DFT results

r2SCAN+SOC predicts that CdMgZn<sub>2</sub>Zr<sub>2</sub> (space group Imma) has a formation energy per atom of -0.14 eV/atom.
MACE-MPA-0 (machine-learned potential) gives C<sub>2</sub>LiLuO<sub>6</sub> (space group R-3) (+1.6% [0001] uniaxial strain) a strain energy E<sub>s</sub> of 0.739 meV/atom and an applied uniaxial stress (σ > 0 for tension) of 1.379 GPa.
optB86b-vdW predicts that Pd4InGaAl4 (space group C2/m) (-2% uniaxial strain along [001]) has a DOS near E<sub>F</sub> (about ±0.2 eV) of 0.258 states/eV per atom.
HSE06 predicts that Ba<sub>2</sub>H<sub>7</sub>Mn (space group Cm) has a min. optical phonon freq. at Γ (imag. as negative) of 55.56 1/cm.
LDA gives Hg<sub>3</sub>STe<sub>3</sub>Zn (space group R3m) a min. optical phonon freq. at Γ (imag. as negative) of 16.76 1/cm.
PET-OMAD-S+D3(BJ) (machine-learned potential) gives AgSrTe<sub>3</sub>Y (space group Cmcm) a bulk elastic modulus of 45 GPa.
PBEsol gives Al<sub>3</sub>Ba<sub>2</sub>GaSe<sub>8</sub> (space group Pm) a bulk elastic modulus of 31 GPa.
SevenNet-0 (machine-learned potential) gives Al<sub>5</sub>In<sub>2</sub>P<sub>3</sub>Sb<sub>4</sub> (space group R3m) a formation energy per atom of -0.24 eV/atom.
r2SCAN predicts that AlInMn<sub>2</sub> (space group P4/mmm) (remark: doubtful; without LO-TO splitting) has a highest phonon wavenumber at q = 0 (without LO–TO splitting) of 275 1/cm.
PBEsol predicts that BrINa<sub>4</sub>O (space group I4mm) has a bulk elastic modulus of 24 GPa.
PBEsol predicts that L12 Au<sub>3</sub>Cu (-3% [111] uniaxial strain) has an applied uniaxial stress (σ > 0 for tension) of -3.696 GPa.
SOGGA gives PtRuScZr (space group F-43m) (biaxial ε<sub>∥</sub> = -1%, (001) plane) a DOS near E<sub>F</sub> (about ±0.2 eV) of 0.698 states/eV per atom, a Fermi-surface average of v<sub>F</sub> of 4.452 10⁵ m/s, a strain energy E<sub>s</sub> of -1.431 meV/atom and a mean biaxial stress (tension positive) of 0.882 GPa.
PBEsol gives BaB2PbO6 (space group R-3) a bulk elastic modulus of 93 GPa.
optB86b-vdW+U gives BeSe<sub>2</sub>Zn (space group Pna2<sub>1</sub>) (pressure: 6 GPa) an average volume per atom of 18.3 Å3/atom.
LDA gives OsRuSb<sub>4</sub> (space group P2/m) an average volume per atom of 21.2 Å3/atom.
SevenNet-0 (machine-learned potential) gives K<sub>2</sub>PdS<sub>2</sub> (space group Cmc2<sub>1</sub>) an average volume per atom of 25.4 Å3/atom.
SevenNet-l3i5 (machine-learned potential) gives Mg3Zn3S2Se4 (space group Cm) (remark: without LO-TO splitting) a highest phonon wavenumber at q = 0 (without LO–TO splitting) of 326 1/cm.
PET-OMAD-S (machine-learned potential) predicts that AlAsGa<sub>6</sub>Sb<sub>6</sub> (space group Imm2) has an average volume per atom of 27.7 Å3/atom.
PBEsol predicts that CHf<sub>2</sub>N<sub>3</sub>Ti<sub>2</sub> (space group P3m1) has a DOS near E<sub>F</sub> (about ±0.2 eV) of 0.320 states/eV per atom, a modulus of rigidity (Hill average) of 151.7 GPa, a polycrystalline Young's modulus (Hill) of 382.8 GPa, a second-order elastic constant C<sub>11</sub> of 519.4 GPa, a second-order elastic constant C<sub>12</sub> of 160.3 GPa and a second-order elastic constant C<sub>13</sub> of 116.1 GPa.
SCAN+rVV10 predicts that PtTe<sub>2</sub> (platinum ditelluride) (space group I4/mmm) has an average volume per atom of 26.1 Å3/atom. In experiments on PtTe2 (P-3m1), the volume is 24.43 Å³/atom (diffraction).
r2SCAN gives O<sub>6</sub>TiY<sub>2</sub>Zn (space group R-3) (remark: doubtful) an electron band mass of 2.71 m_0.
r2SCAN predicts that LiInCu4 (space group F-43m) has a DOS near E<sub>F</sub> (about ±0.2 eV) of 0.415 states/eV per atom.
r2SCAN predicts that CaIr<sub>2</sub>LaSn<sub>2</sub> (space group P4mm) has an a-axis length of 4.462 Å, a lattice constant c of 7.253 Å, a density ρ of 9.210 g/cc, an avg. NN distance r<sub>NN</sub> of 2.843 Å and an average distance from Ir to its 4 nearest neighbors of 2.712 Å.
HSE06 predicts that Nb<sub>3</sub>Ru (space group Fm-3m) has a calculated band gap of 0.00 eV.